With r²SCAN, we obtain for nickel aluminum arsenide (Ni<sub>14</sub>AlAs) (#123) a Ni 3d PDOS at E<sub>F</sub> (states/eV/Ni atom) of 1.25, an Al 3p PDOS at E<sub>F</sub> (states/eV/Al atom) of 0.18, an As 4s PDOS at E<sub>F</sub> (states/eV/As atom) of 0.064 and an As 4p PDOS at E<sub>F</sub> (states/eV/As atom) of 0.24.

Calculations on Mg<sub>5</sub>Al intermetallic (#189) with r²SCAN yield a nearest-neighbour Mg–Mg distance of 3.04 angstrom and a minimum magnesium–aluminum bond distance d<sub>min</sub> of 3.07 angstrom.

Calculations on LiReBr6 (C2/m) with r2SCAN+rVV10 yield a net spin moment of 0.25 μB/atom.

With r²SCAN, we obtain for Sr2Ga3Ge4 (Cmce) a minimum gallium–germanium bond distance d<sub>min</sub> of 2.54 angstrom and a minimum strontium–germanium bond distance d<sub>min</sub> of 3.19 angstrom.

With r²SCAN, we obtain for Ta3V8Ir (R3m) an interband ε<sub>2</sub> at 0.5 eV of 47, an interband ε<sub>2</sub> at 0.75 eV of 50, an interband ε<sub>2</sub> at 1 eV of 48, an interband ε<sub>2</sub> at 1.25 eV of 47, an interband ε<sub>2</sub> at 1.5 eV of 44 and an interband ε<sub>2</sub> at 2 eV of 35.

Calculations on niobium chromium boride (NbCrB<sub>3</sub>) (#63) with r²SCAN yield an electron occupation of the 4d subshell per niobium atom of 4.1, an occupied Nb 4d band center relative to the Fermi level of -4.42 eV, an electron occupation of the 3d subshell per chromium atom of 5.0, an occupied Cr 3d band center relative to the Fermi level of -2.34 eV, an electron occupation of the 2p subshell per boron atom of 2.5 and an occupied B 2p band center relative to the Fermi level of -5.43 eV.

Calculations on La<sub>2</sub>ZnAl<sub>7</sub> intermetallic (#99) with r²SCAN yield a B<sub>0</sub> of 75 GPa.

Calculations on HfTe2 (P63mc) with r2SCAN+rVV10 yield a ratio of bulk modulus to shear modulus of 1.59, a longitudinal sound velocity of 2.56 km s⁻¹, a transverse speed of sound of 1.50 km s⁻¹, a mean sound velocity v<sub>m</sub> of 1.66 km s⁻¹, a θ<sub>D</sub> of 157 K and a κ<sub>ph</sub>,min of 0.31 W/m·K.

With r²SCAN, we obtain for Sc<sub>2</sub>ZrPd<sub>3</sub> intermetallic (#65) a CIELAB lightness L* of 73, a redness (a*) of 11, a CIELAB yellow-blue coordinate b* of 30 and a chroma C* of 31.

Calculations on Sc<sub>3</sub>Sn intermetallic (#139) with r²SCAN yield a ΔE<sub>f</sub> of -0.46 eV atom⁻¹.

Calculations on titanium ruthenium arsenide (TiRuAs) (#46) with r²SCAN yield a B<sub>0</sub> of 201 GPa.

With r²SCAN, we obtain for pyrostilpnite silver thioantimonite an E_above_hull of 0.0 meV per atom, an E<sub>coh</sub> of 3.08 eV atom⁻¹, a crystallographic density D<sub>x</sub> of 5.78 g/cc and an E<sub>form</sub> (SOC) of -0.214 eV atom⁻¹. In the lab, it shows a density of 5.94 g/cm³ (pyrostilpnite, specific gravity, small natural crystal aggregate). In the lab, Ag3SbS3 (R3c) shows a formation enthalpy of -141 kJ/mol (powder, 298 K, EMF with solid electrolyte).

With r2SCAN+rVV10, we obtain for Rb2KTlCl6 (P21/c) an electron occupation of the 6p subshell per thallium atom of 1.3, an electron occupation of the 3p subshell per chlorine atom of 5.6 and an occupied Cl 3p band center relative to the valence band maximum of -0.69 eV.

Calculations on ordered Ti<sub>3</sub>In<sub>0.5</sub>Ga<sub>0.5</sub> (#187) with r²SCAN yield a net spin moment of 0.00 μB/atom.

Calculations on Ta2MnB2 (Immm) with r²SCAN yield a V<sub>zz</sub> at the Ta nucleus of 1.54 ×10²¹ V/m², a Ta-site field-gradient asymmetry parameter of 0.24, an absolute value of the nuclear quadrupole coupling constant of tantalum of 118 MHz, a highest zero-field quadrupole resonance frequency of the Ta nuclei of 25.2 MHz, a V<sub>zz</sub> at the Mn nucleus of -3.09 ×10²¹ V/m² and a Mn-site field-gradient asymmetry parameter of 0.38.

With r²SCAN, we obtain for lutetium magnesium germanide (Lu<sub>2</sub>MgGe<sub>2</sub>) (#127) a ⟨V<sub>Bader</sub>⟩(Lu) of 16.9 Å^3, a ⟨V<sub>Bader</sub>⟩(Mg) of 10.3 Å^3 and a ⟨V<sub>Bader</sub>⟩(Ge) of 30.1 Å^3.

With r²SCAN, we obtain for CaNF (#12) a ⟨V<sub>Bader</sub>⟩(Ca) of 12.0 Å^3, a ⟨V<sub>Bader</sub>⟩(N) of 13.5 Å^3 and a ⟨V<sub>Bader</sub>⟩(F) of 15.3 Å^3.

Calculations on In<sub>2</sub>Ga<sub>2</sub>Sn intermetallic (#12) with r²SCAN yield an interband ε<sub>2</sub> at 0.5 eV of 155, an interband ε<sub>2</sub> at 0.75 eV of 99, an interband ε<sub>2</sub> at 1 eV of 67, an interband ε<sub>2</sub> at 1.25 eV of 56, an interband ε<sub>2</sub> at 1.5 eV of 39 and an interband ε<sub>2</sub> at 2 eV of 22.

Calculations on strontium nickel uranium selenide (SrNiUSe<sub>3</sub>) (#63) with r²SCAN yield an electron effective mass m* of 4.80 m_0.

Calculations on Ti2PtCu (P4/mmm) with r²SCAN yield an electron occupation of the 3d subshell per titanium atom of 2.9, an occupied Ti 3d band center relative to the Fermi level of -1.92 eV, an electron occupation of the 5d subshell per platinum atom of 8.9, an occupied Pt 5d band center relative to the Fermi level of -4.21 eV, an electron occupation of the 3d subshell per copper atom of 9.6 and an occupied Cu 3d band center relative to the Fermi level of -3.36 eV.

With r²SCAN, we obtain for BaCaPb intermetallic (#62) a V<sub>zz</sub> at the Ba nucleus of 6.02 ×10²¹ V/m², a Ba-site field-gradient asymmetry parameter of 0.37, an absolute value of the nuclear quadrupole coupling constant of barium of 34.4 MHz, a highest zero-field quadrupole resonance frequency of the Ba nuclei of 17.6 MHz, a V<sub>zz</sub> at the Ca nucleus of -0.40 ×10²¹ V/m² and a Ca-site field-gradient asymmetry parameter of 0.55.

Calculations on SrCaMgAsP (Cmc21) with r2SCAN+rVV10 yield a single-crystal elastic constant C44 of 32.9 GPa, a single-crystal elastic constant C55 of 40.6 GPa and a single-crystal elastic constant C66 of 44.7 GPa.

Calculations on barium aluminum selenide (Ba<sub>2</sub>AlSe<sub>4</sub>) (#11) with r2SCAN+rVV10 yield a ⟨V<sub>Bader</sub>⟩(Ba) of 26.9 Å^3, a ⟨V<sub>Bader</sub>⟩(Al) of 6.2 Å^3 and a ⟨V<sub>Bader</sub>⟩(Se) of 36.9 Å^3.

Calculations on lanthanum magnesium aluminum selenide (La<sub>3</sub>MgAlSe<sub>7</sub>) (#173) with r2SCAN+rVV10 shifted to the HSE06 gap yield a refractive index in the long-wavelength limit of 2.60, an ion-clamped dielectric constant of 6.78, an index of refraction at 589 nm of 2.79, a birefringence Δn at long wavelengths of 0.030, a birefringence (λ = 589 nm) of 0.031 and a ν<sub>d</sub> of 11.

Calculations on Gd<sub>3</sub>ONS<sub>2</sub> (#12) with r²SCAN yield an E_above_hull of 5 meV per atom, an E<sub>coh</sub> of 6.27 eV atom⁻¹ and a crystallographic density D<sub>x</sub> of 6.68 g/cc.

With r²SCAN, we obtain for calcium ruthenium iridium silicide (Ca<sub>2</sub>RuIrSi<sub>2</sub>) (#115) a bare plasma frequency ω<sub>pl</sub> of 2.75 eV, an rms band velocity at the Fermi level of 3.56 ×10⁵ m/s, an electrical resistivity times electron MFP of 24.2 ×10⁻¹⁶ Ω m², a minimum plasma energy ħω_p of 2.01 eV, a largest principal plasma frequency of 3.06 eV and a resistivity–mean free path product along the best axis of 20.5 ×10⁻¹⁶ Ω m².

Calculations on CaRh<sub>6</sub>Ge<sub>3</sub>Si (#187) with r²SCAN yield an interband ε<sub>2</sub> at 0.5 eV of 46, an interband ε<sub>2</sub> at 0.75 eV of 37, an interband ε<sub>2</sub> at 1 eV of 39, an interband ε<sub>2</sub> at 1.25 eV of 30, an interband ε<sub>2</sub> at 1.5 eV of 26 and an interband ε<sub>2</sub> at 2 eV of 21.

With r²SCAN, we obtain for Li2NpPuS4 (P2/m) a conduction-band density-of-states effective mass of 8.8 m_0, an effective density of states for electrons at T = 300 K of 6.6e+20 per cm³, an energy offset of the next same-spin conduction band of 0.02 eV, an absolute energy difference between the majority- and minority-spin conduction band edges of 0.83 eV, a m<sub>h</sub>* of 0.87 m_0 and a hole density-of-states effective mass of 1.3 m_0.

Calculations on Sr<sub>2</sub>RhPt<sub>3</sub>Sn<sub>4</sub> intermetallic (#115) with r²SCAN yield an electron occupation of the 5p subshell per tin atom of 2.9 and an occupied Sn 5p band center relative to the Fermi level of -3.28 eV.

Calculations on Rb<sub>2</sub>WOCl<sub>5</sub> (#107) with r2SCAN+U+rVV10 yield an average partial charge on rubidium by Bader partitioning of 0.88 e, an average partial charge on tungsten by Bader partitioning of 2.46 e, an average partial charge on oxygen by Bader partitioning of -0.92 e and an average partial charge on chlorine by Bader partitioning of -0.66 e.

With r²SCAN, we obtain for Sc4Pd5Ag (P4/mmm) a ΔE<sub>f</sub> of -0.80 eV atom⁻¹.

Calculations on CdS (P42/mnm) with r2SCAN+rVV10 yield an E_above_hull of 47 meV per atom, an E<sub>coh</sub> of 2.94 eV atom⁻¹ and a crystallographic density D<sub>x</sub> of 4.57 g/cc. Experiment gives CdS (P63mc) a cohesive energy of 538 kJ/mol (heats of formation). Experiment gives CdS (greenockite, hexagonal, P63mc) a density of 4.82 g/cm³.